Computed values

| Crystal | Symmetry | System | measured | Theory | Remark | Result |
|---|---|---|---|---|---|---|
| SnPtS4 | P3m1 | - | - | WC | doubtful | hole eff. mass (directional harmonic avg.) 1.083 m₀ |
| Cu3In5Al | P3m1 | - | - | PW91 | - | calculated band gap 0.00 eV |
| ZrHf3O8 | C222 | - | - | PBE | - | bulk modulus B 182 GPa |
| YGaN₂ | #115 | lattice parameters set to InGaN₂ values | - | PBE | without LO-TO splitting | maximum zone-center phonon frequency (no LO-TO splitting) 647 1/cm |
| MgZnO₂ | #26 | - | - | vdW-DF | - | cell volume per atom 12.8 Å³ per atom |
| chalcopyrite CuTlSe₂ | - | biaxially strained by -2.25% in the (110) plane | unstrained CuTlSe2 (I-42d): volume = 24.81 Å³/atom (diffraction) | PBEsol | - | cell volume per atom 24.6 Å³ per atom |
| hcp Re | P63/mmc | at 10 GPa | Re (P63/mmc) at ambient pressure: volume = 14.71 Å³/atom (diffraction) | PET-OMAD-S (machine-learned potential) | - | cell volume per atom 14.1 Å³ per atom |
| Li₂TiWO₆ | #146 | uniaxial strain ∥ [0001]: -1.2% | - | MACE-MPA-0 (machine-learned potential) | - | strain-induced change in total energy 0.814 meV atom⁻¹; uniaxial tensile stress (negative in compression) -2.057 GPa |
| SiO₂ | #227 | uniaxial strain ∥ [001]: -1.2% | unstrained SiO2 (Fd-3m): volume = 15.04 Å³/atom (diffraction) | PET-OMAD-S (machine-learned potential) | - | cell volume per atom 17.1 Å³ per atom |
| scheelite-type AgTcO₄ | - | uniaxial strain ∥ [001]: +3% | - | PBEsol | - | CBM effective mass 1.00 m₀ |
| Co₃PdMn₃ | #146 | - | - | PET-OMat-S (machine-learned potential) | without LO-TO splitting | maximum zone-center phonon frequency (no LO-TO splitting) 241 1/cm |
| Sr3Hf2TaO9 | P-3m1 | - | - | PBEsol | - | ρ_calc 7.754 g/cm3; mean nearest-neighbour (NN) spacing 2.188 Å; a-axis lattice constant 5.759 Å; lattice parameter c 7.045 Å; mean Ta-site bond distance (CN = 6) 2.001 Å |
| CuNi₂O₃ | #164 | - | - | PBEsol | - | net spin moment 0.48 μB/atom |
| SiGe | #53 | ε_biax = -3% in the (001) plane, all other strains zero | Si0.5Ge0.5 (alloy, amorphous): optical gap = 1.45 eV (film, hydrogenated a-Si,Ge:H, about 50 at.% Ge, glow discharge, Tauc plot) | WC | - | calculated band gap 0.18 eV |
| cinnabar CdTe | #152 | - | CdTe (phase not stated): band gap = 1.5 eV (bulk crystal) | HSE06 | doubtful: the step to a band edge, which was taken from another method's bands, may not hold here | calculated band gap 0.94 eV |
| In₂GaAlO₆ | #146 | - | - | PBEsol | - | stiffness matrix element C13 118.6 GPa; stiffness matrix element C33 292.2 GPa; stiffness matrix element C44 75.28 GPa; Poisson's ratio (Hill) 0.313; longitudinal sound velocity v_l (polycrystalline) 6.869 km/s; transverse acoustic velocity v_T in polycrystalline form 3.584 km/s |